[DFT (r2SCAN)] (10-10)-oriented trigonal Hf2CN surface (space group P-3m1, #164), 5.4 Å film: work function = 3.6 eV
[BLYP] Pd (space group Fm-3m), (001) surface, 7.8 Å film: work function = 4.9 eV; vs observed: Pd (fcc, Fm-3m): work function 5.12 eV
[DFT (r2SCAN)] HfWO4, (010) thin film, about 10 Å thick ({110} on the underlying tetragonal axes): work function = 3.4 eV
[DFT (r2SCAN)] (11-20)-oriented WC-type niobium(III) nitride surface, 5.9 Å film: work function = 4.1 eV; vs observed: NbN (phase not stated): work function 3.92 eV
[DFT-PBEsol] BaSn5, (11-20) thin film, about 8 Å thick, with Pb for the outermost Sn: work function = 3.7 eV
[DFT-PBE] (110)-oriented B2 FeCo surface, 16.1 Å film: work function = 4.8 eV
[optB86b-vdW] (110)-oriented orthorhombic TiGeSi surface (space group Fdd2, #43), 10.6 Å film: work function = 4.4 eV
[DFT (r2SCAN)] Ta2ZrN3 (space group P-62m), (10-10) surface, 4.6 Å film: work function = 4.8 eV
[DFT-PBEsol] tantalum(IV) carbide, (11-20) thin film, about 11 Å thick, with P for the outermost C: work function = 4.4 eV
[DFT-PBE] (100)-oriented tetragonal LiMnAs surface (space group P4/nmm, #129), 3.8 Å film (remark: not the ground state): work function = 3.3 eV
[DFT (LDA)] Ga2AlAs3, (11-20) thin film, about 8 Å thick ({110} on the underlying cubic axes), with N for the outermost As: work function = 5.0 eV
[DFT (r2SCAN)] TaWMo (space group Fmm2), (100) surface, 4.8 Å film: work function = 4.0 eV
[DFT (LDA)] PbSiAsSb (space group R3m), sheet, 2 layers (remark: doubtful): work function = 4.8 eV
[DFT (LDA)] monoclinic TiSnSe4 (space group C2/m, #12), two-dimensional (2D) nanosheet, 1 layer: work function = 6.0 eV
[DFT (r2SCAN)] (0001)-oriented D019 Ti3Ga surface (space group P63/mmc, #194), 6.9 Å film: work function = 4.1 eV
[DFT-PBE] PtSn4 (space group Ccce), (001) surface, 6.5 Å film: work function = 4.1 eV; vs observed: PtSn4 (orthorhombic PtSn4, Ccce): work function 4.7 eV (film, (010) face, photoemission secondary electron cut-off)